First-principles data

compound; symmetry; case; expt.; functional; remark; result
In₂AlN₃; Cm, monoclinic; neutral indium vacancy (V_In) (site 3 of 4), 36-atom cell; -; HSE03; -; "calculated largest gap near EF 0.449 eV; calculated gap between the highest occupied and lowest unoccupied levels 0.449 eV; total magnetic moment per cell 3 μ_B; maximum site-projected spin moment 0.503 μ_B"
Y4Co4Ga; C2/m; (010) surface, 8.0 Å film; -; HSE06 hybrid DFT; doubtful: it includes the strain energy of another functional's geometry; surface energy 1.28 J/m2
mercury chromium selenide; I4₁/amd, tetragonal; silver incorporated on the mercury sublattice (Ag_Hg), 1 in 4; -; HSE06 hybrid DFT; -; ΔE_sub 0.60 eV
Si₃CGe₂; C222₁, orthorhombic; neutral silicon vacancy (V_Si) (next to 1 C), 24-atom cell, from the pure elements; -; HSE06 hybrid DFT; doubtful: it includes the strain energy of another functional's geometry; formation enthalpy 2.81 eV
Pb₂Sn₄S₃Se₃(110) surface; P2/m, monoclinic; 10.8 Å film; -; HSE06 hybrid DFT; -; calculated Eg^dir 0.747 eV
Mo₄S₅Se₂Te; Pm, monoclinic; nanosheet, 1 layer; -; SCAN+rVV10; doubtful; ionization potential (IP) 5.49 eV
wurtzite-derived Zn₂PN₃; -; lead incorporated on the zinc sublattice (Pb_Zn), 1 in 12; undoped Zn2PN3 (Cmc21): band gap 3.8 eV (powder, 295 K, diffuse reflectance); r2SCAN meta-GGA; -; "calculated largest gap near EF 2.186 eV; calculated gap between the highest occupied and lowest unoccupied levels 2.186 eV"
hexagonal magnesium diboride(101̄1) surface; -; 12.7 Å film; -; rMS-RPBEl; -; work function Φ 3.30 eV
Hf₅ZrC₂N₄; P3̄m1, trigonal; -; -; r2SCAN-L; -; mean density of states in a window of roughly ±0.4 eV centred on EF 0.253 states/eV per atom
In2GaAl2N5; I-4m2; neutral Al-on-In antisite, 50-atom cell; -; r2SCAN meta-GGA; -; "calculated largest gap near EF 1.524 eV; calculated gap between the highest occupied and lowest unoccupied levels 1.524 eV"
CoPt5; -; (110) film, about 8 Å thick ({100} on the underlying cubic axes); -; r2SCAN meta-GGA; -; work function Φ 5.48 eV
Hf₃Zr₂CN₄; I4mm, tetragonal; -; -; GGA-PBEsol; -; "mean density of states in a window of roughly ±0.2 eV centred on EF 0.284 states/eV per atom; modulus of rigidity (Hill average) 172.2 GPa; VRH-averaged elastic modulus E 426.1 GPa; stiffness matrix element C11 489.2 GPa; stiffness matrix element C12 211.4 GPa; stiffness matrix element C13 112.6 GPa"
α-NaVO3; C2/c; -; band gap 3.1 eV (powder, 295 K, diffuse reflectance); HISS; -; "calculated largest gap near EF 5.607 eV; calculated gap between the highest occupied and lowest unoccupied levels 5.607 eV"
MgCd₂HgTe₄(112̄0) surface; P3m1, trigonal; 9.2 Å film; -; r2SCAN meta-GGA; -; surface energy 0.23 J/m2
ZnTa2O6; P42/mnm; S substituting for O (site 1 of 2), 4.17% S; -; HSE06 hybrid DFT; -; "lattice parameter a 4.775 angstrom; lattice parameter c 9.337 angstrom; average bond length at the dopant site (3 nearest neighbors) 2.351 angstrom; volume change per atom 2.923 %"
CsTaSBr₄(100) surface; C2, monoclinic; 11.3 Å film; -; HSE06 hybrid DFT; -; calculated Eg^dir 3.227 eV
Pd₂Au₅Hg₂; C2/m, monoclinic; -; -; r2SCAN meta-GGA; -; average volume per atom 17.7 Å³/atom
BiInTe3; P21/m; sheet, 2 layers; -; rVV10; -; ionization potential (IP) 5.12 eV
Cu₄GaP₁₀; R3m, rhombohedral; neutral native copper interstitial (Cuᵢ), 30-atom cell; -; r2SCAN meta-GGA; -; mean density of states in a window of roughly ±0.4 eV centred on EF 0.229 states/eV per atom
Fe₅GaAl₂; I4/mmm, tetragonal; neutral aluminum vacancy (V_Al), 32-atom cell; -; GGA-PBEsol; -; "avg. 1NN radial relaxation around the defect (+ outward, − inward) -0.148 angstrom; maximum change in position of a host atom 0.150 angstrom"
Ni₃Sn₄; R3̄m, rhombohedral; neutral antisite nickel on the tin sublattice (Ni_Sn) (6-fold site), 28-atom cell, Sn-rich; -; GGA-PBEsol; -; formation enthalpy 2.91 eV
β-TaNO; P2₁/c, monoclinic; lutetium incorporated on the tantalum sublattice (Lu_Ta), 25% Lu; -; GGA-PBEsol; doubtful; "total magnetic moment per cell 0.392 μ_B; maximum site-projected spin moment 0.137 μ_B"
LaIrSbO₆(112̄0) surface; P312, trigonal; 7.9 Å film; -; r2SCAN meta-GGA; -; surface energy 1.35 J/m2
Ca₃Y₃AsP₂S₃; Cm, monoclinic; -; -; TASK; doubtful; conduction-band effective mass 0.34 m0
WTi5C4Si2; P3m1; Ga substituting for Si (next to 6 Ti), 1 in 8; -; r2SCAN+SOC; -; mean density of states in a window of roughly ±0.4 eV centred on EF 0.294 states/eV per atom
NiPdAuZn; Pmmm, orthorhombic; -; -; SevenNet-l3i5 (machine-learned potential); doubtful: the cell and its end members may not have kept one structure; ΔE_mix vs. P4/mmm Ni₂AuZn and P4/mmm Pd₂AuZn -3.127 meV atom⁻¹
WAl; -; (001) surface slab, about 12 Å thick ({100} on the underlying cubic axes), with Cu for the outermost Al; -; mTASK; -; mean density of states in a window of roughly ±0.2 eV centred on EF 0.896 states/eV per atom
Sr₂ScNbO₆; C2/m, monoclinic; nitrogen incorporated on the oxygen sublattice (N_O) (5-fold site), 1 in 24; -; HSE06 hybrid DFT; doubtful; calculated largest gap near EF 2.038 eV
YHfNi(100) surface; P4/nmm, tetragonal; 13.3 Å film; -; r2SCAN meta-GGA; -; work function Φ 3.26 eV
Fe₃Al₂Si(101̄0) surface; P6₃/mmc, hexagonal; 8.3 Å film; -; HISS; doubtful: it includes the strain energy of another functional's geometry; surface energy 1.56 J/m2
InGa2As3; C2221; (110) surface, 16.5 Å film; -; BEEF-vdW; doubtful: it includes the strain energy of another functional's geometry; surface energy 0.67 J/m2
Ta2WMoO11; R3m; Nb substituting for Ta (site 2 of 2), 1 in 4; -; HSE06 hybrid DFT; doubtful: it includes the strain energy of another functional's geometry; ΔE_sub 0.80 eV